DFT results

HSE06 hybrid DFT run on Ca3Cu2Be2P4 (P-3m1) finished: theoretical band gap = 0.3 eV
HSE06 hybrid DFT run on Ra2Ba3Br10 (Amm2) finished: theoretical band gap = 4.9 eV
HSE06 hybrid DFT run on CsPbAs (cesium lead arsenide) (P6_3mc) finished: theoretical band gap = 0.7 eV
HSE06 hybrid DFT run on Rb2PtCl4 (rubidium platinum chloride) (P4/mmm) finished: theoretical band gap = 3.5 eV
DFT (PBE) run on MgCu2-type V2Zr finished: theoretical band gap = 0.0 eV [observed: band gap 0 eV (a metal, no gap)]
r2SCAN meta-GGA run on KAuCl2 (I4/mcm) finished: theoretical band gap = 3.0 eV
r²SCAN+rVV10 run on KSc2InTe4 (potassium scandium indium telluride) (C2/m) finished: theoretical band gap = 0.8 eV
HSE06 hybrid DFT run on LiAuF6 (R-3) finished: theoretical band gap = 4.3 eV
r2SCAN meta-GGA run on intermetallic TmCuAl (P-62m) (remark: 4f levels left out) finished: theoretical band gap = 0.0 eV
r2SCAN meta-GGA run on Cs3NiGe5 (cesium nickel germanide) (R32) finished: theoretical band gap = 0.0 eV
r²SCAN+rVV10 run on CoO2H (C2/m), no spin finished: theoretical band gap = 1.7 eV
r²SCAN+U run on LiNiSnO4 (Imma) finished: theoretical band gap = 0.5 eV
r2SCAN meta-GGA run on CuVO3 (copper vanadium oxide) (Cmcm) finished: theoretical band gap = 0.0 eV
r²SCAN+U+rVV10 run on NiInCl3 (nickel indium chloride) (P4/mbm) finished: theoretical band gap = 1.4 eV
r2SCAN meta-GGA run on Rb4CO2(C2O4)2 (P2/m) finished: theoretical band gap = 3.3 eV
HSE06 hybrid DFT run on RbTlS (Pnma) finished: theoretical band gap = 2.3 eV
r2SCAN meta-GGA run on Cd2S4Si (I-4) finished: theoretical band gap = 2.5 eV
HSE06 hybrid DFT run on RbKO (rubidium potassium oxide) (Pnma) finished: theoretical band gap = 3.6 eV
r2SCAN meta-GGA run on Gd2S3 (gadolinium sulfide) (Pnma) finished: theoretical band gap = 1.1 eV [observed: Gd2S3 (phase not stated): band gap 2.55 eV]
HSE06 hybrid DFT run on ordered Hf0.5Zr0.5O2 (P-4m2) finished: theoretical band gap = 6.0 eV
HSE06 with spin-orbit coupling run on Li3LaSb2 (lithium lanthanum antimonide) (P-3m1) finished: theoretical band gap = 0.2 eV
HSEsol run on Ge3SbTe5Tl (R3m) finished: theoretical band gap = 0.6 eV
r²SCAN+U run on Ag3Fe4O8 (silver iron oxide) (C2/m) finished: theoretical band gap = 0.0 eV
HSE06 hybrid DFT run on FeLaO6Te (P-31c) finished: theoretical band gap = 3.8 eV
HSE06 hybrid DFT run on Li2MgSnSe4 (Pc) finished: theoretical band gap = 2.9 eV [observed: Li2MgSnSe4 (orthorhombic diamond-like, Pmn21): band gap 2.62 eV (powder, 300 K, UV-vis-NIR diffuse reflectance)]
HSE06+D3 run on As4O6 (I-43m) finished: theoretical band gap = 4.4 eV [observed: As4O6 (phase not stated): band gap 4.0 eV]
BEEF-vdW run on anti-Ruddlesden-Popper Ca4Sb2O (I4/mmm) finished: theoretical band gap = 1.1 eV
r2SCAN meta-GGA run on Ta3Ge2 (P4/mbm) finished: theoretical band gap = 0.0 eV
DD-r²SCANH run on AlF3He (Pm-3m) finished: theoretical band gap = 16.1 eV
r2SCAN meta-GGA run on Mo3S4 (molybdenum sulfide) (P-1) finished: theoretical band gap = 0.0 eV [observed: Mo3S4 (Mo6PbS8 type, R-3): band gap 0 eV (a metal, no gap)]
DD-r²SCANH with spin-orbit coupling run on beta-Ag3BrS finished: theoretical band gap = 2.4 eV [observed: Ag3BrS (cubic anti-perovskite, Pm-3m): band gap 0.97 eV (film, photothermal deflection spectroscopy)]
DFT (PBE) run on beta-CNb2 finished: theoretical band gap = 0.0 eV [observed: NbC0.5 (alloy, orthorhombic): band gap 0 eV (a metal, no gap)]